Simulation summary

Within DFT-PBE, a neutral hafnium-site vacancy (V_Hf) in tetragonal HfZr₃O₈ in #115 (48-atom cell, from the pure elements) is found to have an E_f of 16.1 eV.

A neutral silicon-site vacancy (V_Si) (next to 4 Ge) in tetragonal GeSi₂ in #119 (30-atom cell, Si-rich) was studied in MACE-MPA-0 (machine-learned potential), where its E_f equals 1.9 eV.

rhombohedral InAlPSb in #160 was studied in PW91 (remark: doubtful: the gap is so narrow that the bands may be crossed or inverted), where its theoretical bandgap equals 0.1 eV.

Within PET-OMat-S (machine-learned potential), a silicon-on-gallium substitution (Si_Ga) in cubic Ga₄As₃P in #215 (1 in 16) is found to have an energy of substitution of 0.9 eV.

Within PBE+D3(BJ), a neutral lanthanum-site vacancy (V_La) in hexagonal La₂O₃ in #191 (under +2% of biaxial strain in the (0001) plane, 30-atom cell) (remark: doubtful: the moment doesn't fit the electron count, so bands are partly filled on this k-mesh) is found to have a net spin magnetic moment per cell of 2.502 μB and a maximum local spin moment of 0.213 μB.

Within HSE06@PBE, a sheet of HAlSO is found to have an electron affinity χ of 1.8 eV.

Within DFT-PBEsol, a (110) film of TaC (about 9 Å thick, with Nb for the outermost Ta) is found to have an average DOS within approximately ±0.2 eV of the Fermi level of 0.363 states/eV per atom.

Within DFT-r2SCAN, a neutral gallium-site vacancy (V_Ga) (site 2 of 4) in trigonal ScGa₂N₃ in #156 (48-atom cell, from the pure elements) (remark: doubtful) is found to have an E_f of 6.8 eV.

orthorhombic Zn₂SSe(010) in #26 (20.5 Å film) was studied in HSE06@PBE, where its theoretical bandgap equals 2.6 eV.

In experiments on EuO (Fm-3m), the bulk modulus is 110 GPa. rock-salt EuO was studied in MACE-MPA-0 (machine-learned potential), where its bulk modulus equals 98 GPa.

Within DFT-PBEsol, Pb substituting for Bi in Bi2O2Se in I4/mmm (25% Pb) is found to have a unit cell dimension a of 3.868 Å, a unit-cell parameter c of 12.26 Å, an average bond length at the dopant site (4 nearest neighbors) of 2.402 Å and a lattice volume change on a per-atom basis of 0.600 %.

A neutral oxygen-site vacancy (V_O) (next to 2 Hf and 1 Zr) in monoclinic Hf₂ZrTiO₈ in #6 (24-atom cell, from the pure elements) was studied in SevenNet-l3i5 (machine-learned potential), where its E_f equals 5.7 eV.

A neutral O interstitial in diamond cubic Si in Fd-3m (32-atom cell, from the pure elements) was studied in SevenNet-l3i5 (machine-learned potential), where its E_f equals -1.9 eV.

orthorhombic W₂MoSi₆ in #21 was studied in MACE-MPA-0 (machine-learned potential), where its min. optical phonon freq. at Γ (imag. as negative) equals 126.7 cm^-1.

A neutral nitrogen-site vacancy (V_N) (site 6 of 6) in monoclinic InAl₅N₆ in #8 (36-atom cell) was studied in DFT-r2SCAN, where its net spin magnetic moment per cell equals 1 μB and its maximum local spin moment equals 0.086 μB.

The (110) surface of RuNiGaAl in P4mm (4.2 Å film) was studied in DFT-PBEsol, where its work function φ equals 4.8 eV.